Crystal  Symmetry  System  Theory  Average volume per atom [A^3/atom]  observed
Co₄GeSi₃V₄  P4̄3m  -  LDA  12.7  -
AlGa₂Hf  I4/mmm  -  LDA  16.0  -
Mg2PAs3  Cmc21  -  N12  23.7  -
PSnSr  P4/nmm  -  PBEsol  27.7  -
Ge₂La₂ScZr  Immm  at 8 GPa  r²SCAN+D3(BJ)-ATM  22.9  -
WVC2  Pmm2  -  HSE06  9.7  -
BaGaSi  P6̄m2  -  PET-OMat-S (machine-learned potential)  27.3  -
CdMgS₂  R3m  +1.5% biaxial strain in the (0001) plane  mBEEF  24.6  -
Cd₅MgO₇Zn  Cm  -  r²SCAN  14.8  -
Cs₂F₅OTa  I4mm  -  vdW-DF-cx  21.2  -
Ag₂CO₃  P2₁/m  -  PBEsol  12.3  volume 12.57 Å³/atom (diffraction)
SrPtGe3  Fmm2  -  r²SCAN+SOC  20.6  -
KNO3  R3m  -0.5% biaxial strain in the (10-10) plane  PBEsol  15.2  unstrained KNO3 (R3m): volume 15.92 Å³/atom (diffraction)
Co₅Gd₂IrPt₄  Immm  -  PBEsol  15.6  -
BInPSb  R3m  -1% uniaxial strain along [0001]  r²SCAN  21.8  -
Sr2AuO2Br  R-3m  -  PBEsol  22.6  -
GaNa₂Se₆Tl  Cm  -  LDA  24.1  -
delafossite CuGaO₂  R3̄m  +0.8% uniaxial strain along [0001]  r²SCAN  10.9  unstrained CuGaO2 (R-3m): volume 11.32 Å³/atom (diffraction)
MgPt₂SrZr  I4̄m2  -  HSE06  22.7  -
Cd2HgZn3S6  P3m1  +1% biaxial strain in the (10-10) plane  PET-MAD-S 1.6+D3(BJ) (machine-learned potential)  22.3  -
Sc2ZrTiAg8  I4/mmm  -  HSE06  18.5  -
BaCd2O3  Immm  -  r²SCAN  16.0  -
Cu₃V  Pm3̄m  -  optB88-vdW  12.8  -
Ni₃Sn  I4/mmm  -3% biaxial strain in the (110) plane  r²SCAN+rVV10  12.1  unstrained Ni3Sn (Fm-3m): volume 13.37 Å³/atom (diffraction)
BaCaMgTe₃  Cmcm  +3% biaxial strain in the (100) plane  PBEsol  34.5  -
B₆GaIn₂  R3̄m  -  SG4  10.7  -
As₂In₅P₂Sb  Cm  -  GFN1-xTB (tight binding)  28.4  -
AuGaNi₂  P4/mmm  -  r²SCAN-L  13.2  -
FeGa₅Hf  P4/mmm  -  r²SCAN  15.7  -
ScInW2N6  Pm  -3% biaxial strain in the (100) plane  r²SCAN  13.8  -
AlB₂N₃  Cmc2₁  at 12 GPa  r²SCAN+D3(BJ)  6.9  -
VTiSiC3  P3m1  -  r²SCAN+D3(BJ)-ATM  11.5  -